DFT results

[MVS] Rb2Cu2ZrS4 (010) surface [C2/m, #12], film thickness 7.6 Å: electron affinity = 2.3 eV
[vdW-DF3-opt2] Hf2ZrPd9 [P4/mmm, #123], neutral interstitial H, calculated in a cell of 24 atoms (remark: doubtful: the average over energy may be far from the value at the Fermi level itself, and can even change the other way): density of states within about 0.4 eV of the Fermi energy = 0.323 states/eV per atom
[r2SCAN+D3(BJ)] TaMoS3Se [Pmc21, #26], two-dimensional structure, 2-layer (remark: doubtful): work function = 6.1 eV
[HSE] barium chromate(VI) [Cmcm, #63]: a-axis lattice constant = 7.833 Å, lattice parameter b = 6.920 Å, length of lattice vector c = 7.990 Å, crystallographic density Dx = 3.885 g/cc, mean NN distance = 1.810 Å, minimum interatomic distance = 1.630 Å [measured: BaCrO4 (orthorhombic, Pnma): density 4.49 g/cm³]
[r²SCAN] Zr2Ti2GeSi [P4mm, #99], Al-on-Si substitution, on 1 of 4 sublattice sites: density of states within about 0.4 eV of the Fermi energy = 0.830 states/eV per atom
[GGA-PBEsol] NbCrGaC [P63mc], (11-20) surface, 4.5 Å film: γ_surf = 2.6 J m⁻²
[r²SCAN] hexagonal trisodium phosphide (10-10) surface [P63/mmc, #194], film thickness 4.3 Å: E_vac − E_VBM = 2.2 eV
[r2SCAN+D4] CdZn3Se4 [Cm, #8], neutral Zn-on-Cd antisite, calculated in a cell of 32 atoms: calculated width of the largest electronic gap close to EF = 1.607 eV, calculated energy gap between occupied and unoccupied states = 1.607 eV [measured: CdZn3Se4 (alloy, F-43m): band gap 2.46 eV (film, 15 K, photoluminescence)]
[WC] SrPtH4 [Immm, #71]: calculated energy band gap = 1.5 eV
[r²SCAN] strontium digermanide [R-3m, #166], neutral Sr vacancy, calculated in a cell of 24 atoms: calculated energy gap between occupied and unoccupied states = 0.000 eV
[MS1] Cs2AgRhF6 (110) surface [Fm-3m, #225], film thickness 12.4 Å: E_vac − E_VBM = 5.2 eV
[EAM (force field)] Ag4Al3 (010) surface [Cm, #8], film thickness 4.4 Å: γ_surf = 1.2 J m⁻²
[PET-MAD-S 1.6 (machine-learned potential)] Ba2Sc2Au2Te3Se3 [Pm, #6]: bulk modulus B = 44 GPa
[PET-OMAD-S (machine-learned potential)] TiCu2Al (10-10) surface [P63/mmc, #194], film thickness 10.6 Å: γ_surf = 2.4 J m⁻²
[RS-DDH] alpha-As2Te3 [C2/m], V substituting for Te (site 3 of 3), 1 in 18 (remark: doubtful: the k-mesh, or the interpolation on it, may be too coarse): net spin magnetic moment per cell = 1 μ_B
[WC] MoMnFeAl [F-43m, #216]: density of states within about 0.4 eV of the Fermi energy = 0.638 states/eV per atom
[AM05] Mn3B2 (101) surface [P4/mbm, #127], film thickness 6.4 Å: total magnetic moment per atom = 0.8 μ_B/atom
[GGA-PBEsol] LaRhAl2, slab cut parallel to the (001) plane, about 11 Å thick, orientation given in the ordered crystal's axes, with indium in place of the outermost aluminum: work function = 3.9 eV
[GGA-PBEsol] BaPd2Au [R-3m, #166]: bulk modulus B = 61 GPa
[DD-RSH-CAM] NaSr4B3N6 [Im-3m, #229]: calculated width of the largest electronic gap close to EF = 4.093 eV, calculated energy gap between occupied and unoccupied states = 4.093 eV
[r²SCAN] Ca8Y (001) surface [I4/mmm, #139], film thickness 5.4 Å: γ_surf = 0.5 J m⁻²
[r²SCAN] NbAu2 [P6/mmm, #191], Pd-on-Nb substitution, on 1 of 9 sublattice sites (remark: doubtful): substitutional energy = 0.9 eV
[PET-OMAD-S (machine-learned potential)] Zr6CoIn2 [P-62m, #189], Sc-on-Zr substitution (13-fold site), on 1 of 18 sublattice sites: substitutional energy = -0.1 eV
[SG4] UMoC2 (001) surface [Pnma, #62], film thickness 11.0 Å: density of states within about 0.2 eV of the Fermi energy = 1.193 states/eV per atom